Task: estimate the vdW-DF-cx result for HfZr2N3(10-10) surface (#164) (11.1 Å film).
Answer: density of states within about 0.2 eV of the Fermi level 0.355 states/eV per atom

Q: What does revPBE give for the In_Si defect (next to 3 C) in CSi3 (#160) (1 in 21) (remark: doubtful: it includes the strain energy of another functional's geometry)?
A: The substitution energy is -0.39 eV.

Task: estimate the rSCAN result for the Cd_Al defect (next to 2 As and 2 P) in Al3PAs2 (#44) (1 in 15) (remark: doubtful: it includes the strain energy of another functional's geometry).
Answer: substitution energy 1.89 eV

Task: estimate the GGA-PBEsol result for Cd substituting for Mg in Mg2Al5 (I4/mmm) (1 in 10).
Answer: lattice constant a 2.905 Å, lattice constant c 29.33 Å, mean distance from the doped site to its 12 nearest neighbours 2.968 Å and change in volume per atom 0.015 %

Task: estimate the GGA-PBE result for Al6P3As2Sb (#5) (remark: doubtful: it includes the strain energy of another functional's geometry).
Answer: formation energy -0.47 eV/atom

Task: estimate the rev-vdW-DF2 result for Al substituting for Zn in Mg5Zn2O7 (C2/m) (1 in 6) (remark: doubtful: it includes the strain energy of another functional's geometry).
Answer: substitution energy -1.52 eV

Task: estimate the GGA-PBE result for InSb (P4/mmm).
Answer: density 7.068 g/cm³, mean distance to the nearest neighbour 3.333 Å, mean distance from In to its 10 nearest neighbours 3.334 Å and mean distance from Sb to its 10 nearest neighbours 3.334 Å
As measured, InSb (F-43m) has a density of 5.775 g/cm³ (298 K).

Q: What does rev-vdW-DF2 give for a 2D sheet of GeBi2Se2Te2 (#160) (1 layer) (remark: doubtful)?
A: The electron affinity is 5.66 eV.

Q: What does GGA-PBE give for the (010) surface of orthorhombic MgSiN2 (Pna21) (9.7 Å film)?
A: The electron affinity is 2.60 eV.

Task: estimate the vdW-DF-cx result for the (010) surface of baddeleyite-type NbNO (P21/c) (10.0 Å film).
Answer: computed smallest direct gap 0.932 eV
Measurements on NbNO (P21/c) find a band gap of 2.1 eV (film).

Task: estimate the GFN1-xTB (tight binding) result for Si2GeC (P-4m2).
Answer: density of states within about 0.4 eV of the Fermi level 0.112 states/eV per atom and highest zone-centre vibration of the computed cell 490.6 cm⁻¹

Task: estimate the GGA-PBEsol result for the neutral Zn_i defect in MgZnGe2O6 (#146) (40-atom cell).
Answer: computed widest gap near the Fermi level 2.000 eV and computed gap between filled and empty levels 0.970 eV